DFT results

compound	symmetry	case	functional	remark	theoretical band-gap energy [eV]	measured
HfTiO4	I-4m2	-1% biaxial strain in the (001) plane	HSE06	-	3.91	HfTiO4 (orthorhombic, Pbcn): optical gap 3.42 eV (film, annealed, indirect allowed transition, XPS Hf:Ti 0.38:0.62, optical absorption)
CuZn	R-3m	+2.25% biaxial strain in the (0001) plane	r2SCAN	-	0.00	unstrained CuZn (Pm-3m): band gap 0 eV (metallic, no gap)
InGaAl2Se6	Cm	+2.4% biaxial strain in the (001) plane, other dimensions held	LDA	-	1.20	-
Li2TaNbO6	R3	-	HSE06@PBE	-	5.46	-
sinoite (Si2N2O)	-	-3.6% biaxial strain in the (010) plane, other dimensions held	HSE06@PBE	-	7.17	-
La2ScTaO7	Cmmm	-	HSE06	-	4.19	-
TiSnTaS6	P3m1	-1% biaxial strain in the (0001) plane	LDA (VWN)	-	0.00	-
AsRuO3	R3m	+1.6% biaxial strain in the (0001) plane, other dimensions held	LDA	-	0.00	-
AgAuTe	Cmcm	-	r2SCAN0	doubtful: the k-points may have missed a band edge, or a crossing of bands	0.52	-
In2SbAs	P-4m2	P-4m2 order with 33% unlike pairs	PBE0	-	0.00	InAs0.50Sb0.50 (alloy, zinc blende, F-43m): band gap 0.11 eV (film, 5 K, magneto-infrared transmission)
cubic ZrO2	Fm-3m	-	GW (G0W0 from PBE)	-	4.78	band gap 5.8 eV (cubic fluorite, indirect)
24R-SiC	R3m	+1% biaxial strain in the (0001) plane	GFN1-xTB (tight binding)	-	2.13	unstrained SiC (24R, R3m): band gap 2.73 eV (indirect, exciton energy gap, free-exciton binding energy not added, low temperature, optical absorption and luminescence)
Tl2SnPbI6	P4/mmm	-	GW (G0W0 from PBE)	-	0.82	-
CuGaSn2O6	R3	-	HSE06	-	0.00	-
Pb3ZrTi2O9	Pmm2	-1% biaxial strain in the (100) plane	PBE	-	1.98	-
Na3Cl2Br	P-6m2	-	HSE06+D3(BJ)	-	5.22	-